{"formula": "IrPtNi₆Si₈", "sg": "#6", "xc": "r2SCAN", "remark": "doubtful: it includes the strain energy of another functional's geometry", "ΔE_f [eV/atom]": -0.53}
{"formula": "LaHg₂", "sg": "#191", "xc": "rVV10", "volume per atom [Å^3/atom]": 27.3, "experimental value": "volume 25.83 Å³/atom (diffraction)"}
{"formula": "SnCdO₂", "sg": "#99", "xc": "LDA+SOC", "theoretical energy band gap [eV]": 0.39}
{"formula": "NiCu2Al", "sg": "Cmmm", "xc": "WC", "DOS near E_F (about ±0.2 eV) [states/eV per atom]": 0.517, "⟨v_F⟩ [10⁵ m/s]": 4.705}
{"formula": "TaMn₂B₆", "sg": "#191", "case": "lattice fixed to that of TaMo₂B₆", "xc": "PBEsol", "DOS near E_F (about ±0.2 eV) [states/eV per atom]": 0.437, "spin polarization ratio near the Fermi energy [%]": 5.55, "maximum local spin moment [μ_B]": 2.355}
{"formula": "SC16 GaAs", "xc": "LDA", "volume per atom [Å^3/atom]": 20.4, "experimental value": "GaAs (F-43m): volume 22.59 Å³/atom (diffraction)"}
{"formula": "Cu₂CdHfO₄", "sg": "#12", "case": "ε_biax = +1% in the (001) plane", "xc": "PBE", "volume per atom [Å^3/atom]": 14.7}
{"formula": "Re", "sg": "#194", "case": "under uniaxial strain of +3% in the [0001] direction", "xc": "PBE", "volume per atom [Å^3/atom]": 15.2}
{"formula": "Cu₂InScO₄", "sg": "#12", "xc": "MACE-MPA-0 (machine-learned potential)", "remark": "without LO-TO splitting", "top zone-centre optical mode [cm-1]": 635}
{"formula": "IrNiSi₄", "sg": "#166", "case": "under an applied pressure of 2.5 GPa", "xc": "PBE", "DOS near E_F (about ±0.2 eV) [states/eV per atom]": 0.233}
{"formula": "Ti4ZnSiC2", "sg": "P-6m2", "xc": "r2SCAN", "DOS near E_F (about ±0.2 eV) [states/eV per atom]": 0.419}
{"formula": "KLaHfTiO₆", "sg": "#25", "case": "ε_biax = -1.2% in the (100) plane", "xc": "PBE", "theoretical minimum vertical band gap [eV]": 2.420}